{"formula": "KBa2ReO6", "sg": "P21/c, No. 14", "xc": "r²SCAN", "mean surface energy of the equilibrium shape [J/m²]": 0.63, "share of the equilibrium shape on its main form of face [%]": 32, "flatness of the equilibrium shape": 1, "elongation of the equilibrium shape": 1.03, "sphericity of the equilibrium shape": 0.94, "formation energy of a 5 nm particle [eV per atom]": -2.392}
{"formula": "PtSi", "sg": "I4/mcm, No. 140", "xc": "r²SCAN", "volume [Å³ per atom]": 20, "lab value": "PtSi (Pnma): volume = 14.95 Å³/atom (diffraction)"}
{"formula": "Ba3HfO5(100) surface", "sg": "P4/mmm, No. 123", "xc": "r²SCAN", "surface energy [J/m²]": 0.9}
{"formula": "Zn2TaN3", "sg": "Imm2", "xc": "HSE06", "volume [Å³ per atom]": 13}
{"formula": "SrSi4O9", "sg": "P21, No. 4", "case": "carriers: electrons", "xc": "HSE06 with spin-orbit coupling where it matters, over all directions", "electron effective mass [electron masses]": 0.50}
{"formula": "Ca3Al7Si5", "sg": "P31m, No. 157", "xc": "r²SCAN", "shear modulus [GPa]": 33, "Young's modulus [GPa]": 84}
{"formula": "SiC", "sg": "R3m, No. 160", "xc": "r²SCAN", "volume [Å³ per atom]": 11, "lab value": "SiC (P3m1): volume = 10.33 Å³/atom (diffraction)"}
{"formula": "TiVO3", "sg": "R3c", "case": "neutral Ti vacancy, Ti-rich", "xc": "r2SCAN+U", "formation energy [eV]": 4.6}